Simulation summary

In6AlN7 (I-4m2)
functional: PBEsol
bulk modulus: 143 GPa

Hg3Zn3Se4Te2 (Cm), at 2 GPa
functional: r2SCAN
remark: without LO-TO splitting
top optical phonon: 217 cm⁻¹

Cs2TiBr5I (I4mm), -0.5% biaxial strain in the (110) plane
functional: HSE06
calculated band gap: 2.3 eV

SrCaZnGa (F-43m)
functional: HSE06
remark: without LO-TO splitting
top optical phonon: 160 cm⁻¹

SnSiP2 (I-42d)
functional: HSE06
density of states within about 0.2 eV of the Fermi level: 0.041 states/eV per atom

Ba2LiCu (P4/mmm)
functional: PET-MAD-S 1.6 (machine-learned potential)
energy of formation: 0.0 eV per atom

Mg2AgGaTe4 (I-42m), +4.5% uniaxial strain along [001]
functional: HSE06
mean transverse strain: -1.679 %

Sc2HfZrTi4Sb4 (Amm2)
functional: r²SCAN+SOC
density of states within about 0.4 eV of the Fermi level: 0.791 states/eV per atom
energy of mixing from ScHfTi2Sb2 and ScZrTi2Sb2 in the I4mm structure: 0.196 meV/atom

Ta2O5 (Cmmm), +3.6% shear strain between [100] and [010]
functional: PBEsol
mean distance to the nearest neighbour: 1.927 Å
shortest distance from Ta to its first shell of neighbours: 1.900 Å
longest distance from Ta to its first shell of neighbours: 2.193 Å

YAlSbAsO8 (I-4m2)
functional: r2SCAN
remark: without LO-TO splitting
top optical phonon: 983 cm⁻¹

Ag2CuAsSe4 (I-4)
functional: r2SCAN
volume: 24 Å³ per atom

Mg3PtPd2 (P4/mmm)
functional: r2SCAN
resistivity from phonons at 300 K (in the basal plane): 3.474 μΩ cm
resistivity from phonons at 300 K (along c): 2.466 μΩ cm
electron-phonon coupling constant λ: 0.123
electrons' mean free path at 300 K: 44.41 nm

CrTaAs2 (P-3m1)
functional: LDA
net moment: 0.0 μB per atom

HgTlF6 (P-1)
functional: BEEF-vdW
volume: 17 Å³ per atom

BaSr2CaSe3S (Pm)
functional: PBEsol
bulk modulus: 47 GPa

MgZnSeS (P1), +2.4% biaxial strain in the (001) plane, other dimensions held
functional: LDA
energy relative to the unstrained cell: 10.32 meV/atom
mean in-plane stress, positive in tension: 3.061 GPa

MgZnO2 (I41/amd), -0.8% uniaxial strain along [001]
functional: r2SCAN
energy relative to the unstrained cell: 0.432 meV/atom
uniaxial stress, positive in tension: -1.494 GPa

RhAsS (P213)
functional: DD-r²SCANH
calculated smallest direct gap: 2.139 eV

platinum ditelluride (P-3m1), -1% uniaxial strain along [11-20]
functional: HSE06
lowest optical phonon at the zone centre (negative if imaginary): 115.9 cm⁻¹

Sc4Co (P-1)
functional: PBEsol
density of states within about 0.4 eV of the Fermi level: 1.183 states/eV per atom

SnSi7 (I-42m), -1% biaxial strain in the (001) plane
functional: TASK
calculated smallest direct gap: 1.123 eV

Cd2Zn4Se4STe (P1)
functional: DD-r²SCANH
calculated smallest direct gap: 2.555 eV

CsRbZnSe (F-43m), on the lattice of CsRbZnTe
functional: revM11
calculated band gap: 6.6 eV

MgLa2SnO6 (R-3), +1.6% uniaxial strain along [0001]
functional: PBEsol
remark: without LO-TO splitting
top optical phonon: 658 cm⁻¹
expt.: unstrained MgLa2SnO6 (P21/c): highest zone-centre phonon 668.6 cm⁻¹ (powder, Raman)